Computed values

crystal & symmetry & case & expt. & theory & remark & result \\
\hline
rhombohedral rhodium(III) sulfide & R$\bar{3}$c, #167 & at 600 K & - & DFT-r2SCAN & - & heat-carrier mean free path (median) 53 nm; median speed of heat-carrying phonons 3.3 km/s; median phonon lifetime (heat-carrying modes) 14 ps \\
HoP & Fm-3m & holes & - & r2SCAN + spin-orbit coupling & The undoped crystal's own electrons and holes change the coefficient by 10 μV/K or more up to 10²⁰ per cm³ at 300 K, up to 10²¹ at 600 K and up to 10²¹ at 900 K, and the second set's often at heavier doping and lower temperature too. Those values, of which some even have their sign reversed, hang on the overlap, and on giving electrons and holes the same relaxation time. r2SCAN can close a real gap. In the DFT code and without spin-orbit coupling, HSE06 gives these bands no gap & maximum power factor divided by relaxation time at room temperature 0.79 ×10¹⁰ W/(m K² s); maximum power factor divided by relaxation time at 600 K 3.3 ×10¹⁰ W/(m K² s); maximum power factor divided by relaxation time at 900 K 7.1 ×10¹⁰ W/(m K² s) \\
MnPd3O6 & Cmmm & - & - & r2SCAN+U & - & volume 11 Å^3/atom \\
trigonal Cs$_{2}$RbAs$_{2}$Cl$_{9}$ & P$\bar{3}$m1, #164 & - & - & r2SCAN+rVV10 & without LO-TO splitting & highest-frequency Γ mode without LO–TO splitting 318 cm^-1 \\
AuCd-type MoPt & - & - & - & PBEsol + spin-orbit coupling & - & a-axis plasma energy 5.1 eV; ħω_p,b 5.8 eV; c-axis plasma frequency 3.4 eV \\
hexagonal RbYTe$_{2}$ & P6$_{3}$/mmc, #194 & at 600 K & - & r2SCAN+rVV10 & - & heat-carrier mean free path (median) 7.3 nm; median speed of heat-carrying phonons 1.6 km/s; median phonon lifetime (heat-carrying modes) 5.2 ps \\
tetragonal Cu$_{2}$GaAlSe$_{4}$ & I$\bar{4}$, #82 & - & - & DFT-r2SCAN & - & stiffness coefficient c$_{16}$ -0.2 GPa \\
beta-iron disilicide & - & n-type carriers & - & r2SCAN + spin-orbit coupling & The undoped crystal's own electrons and holes change the coefficient by 10 μV/K or more up to 10¹⁸ per cm³ at 600 K and up to 10¹⁹ at 900 K, and the second set's often at heavier doping and lower temperature too. Those values, of which some even have their sign reversed, hang on the gap, and on giving electrons and holes the same relaxation time. HSE06 gives these bands a gap of 1.60 eV & thermoelectric power (TEP) at 900 K with doping of 1e+18 per cubic centimetre 116 μV K⁻¹; thermoelectric power (TEP) at 900 K with doping of 1e+19 per cubic centimetre -525 μV K⁻¹; thermoelectric power (TEP) at 900 K with doping of 1e+20 per cubic centimetre -455 μV K⁻¹; thermoelectric power (TEP) at 900 K with doping of 1e+21 per cubic centimetre -259 μV K⁻¹ \\
triclinic C$_{8}$HCsN$_{4}$O$_{2}$ & P$\bar{1}$, #2 & n-type carriers & - & HSE06 + spin-orbit coupling & The electrons are so heavy that they may hop rather than move in bands, which the calculation assumes & thermoelectric power (TEP) at 600 K with doping of 1e+18 per cubic centimetre -769 μV K⁻¹; thermoelectric power (TEP) at 600 K with doping of 1e+19 per cubic centimetre -570 μV K⁻¹; thermoelectric power (TEP) at 600 K with doping of 1e+20 per cubic centimetre -372 μV K⁻¹; thermoelectric power (TEP) at 600 K with doping of 1e+21 per cubic centimetre -173 μV K⁻¹ \\
Sc(HCO2)3 & R-3c & - & - & r2SCAN and r2SCAN+rVV10 & - & highest polar longitudinal optical phonon frequency 3062 cm^-1 \\
perovskite bismuth indate & Pna2$_{1}$, #33 & Bi 4f, reference: bismuth, in space group 166 & - & DFT-r2SCAN & - & E$_{B}$ referred to the valence-band maximum (VBM) 157.15 eV; XPS binding energy shift 0.15 eV; core-level binding energy shift due to initial-state effects -1.08 eV; final-state part of the XPS binding energy shift 1.23 eV \\
orthorhombic dicalcium ruthenate & Pbca, #61 & at 300 K & thermal conductivity 5.1 W/(m K) (single crystal, in the basal plane, 295 K), thermal conductivity 1.8 W/(m K) (single crystal, along c, 295 K, time-domain thermoreflectance) & DFT-r2SCAN & - & κ$_{L}$ along a 6.8 W m⁻¹ K⁻¹; κ$_{L}$ along b 6.5 W m⁻¹ K⁻¹; κ$_{ph}$ ∥ c 6.8 W m⁻¹ K⁻¹ \\
spinel Y$_{2}$MgS$_{4}$ & - & - & - & DFT-r2SCAN & - & heat capacity per unit mass at constant volume and 298 K 0.482 J/(g K) \\
Al2(HPO3)3 & P63/m & at 300 K & - & DFT-r2SCAN & - & κ$_{L}$ along a 2.8 W m⁻¹ K⁻¹; κ$_{L}$ along b 2.8 W m⁻¹ K⁻¹; κ$_{ph}$ ∥ c 13 W m⁻¹ K⁻¹ \\
HgZnS2 & I-42d & - & - & HSE06 + spin-orbit coupling & - & undoped Seebeck coefficient at 900 K -582 μV K⁻¹ \\
MoO3 & Pc & - & MoO3 (Pnma): static permittivity 35 (298 K) & r2SCAN and r2SCAN+rVV10 & - & ε(0) 32 \\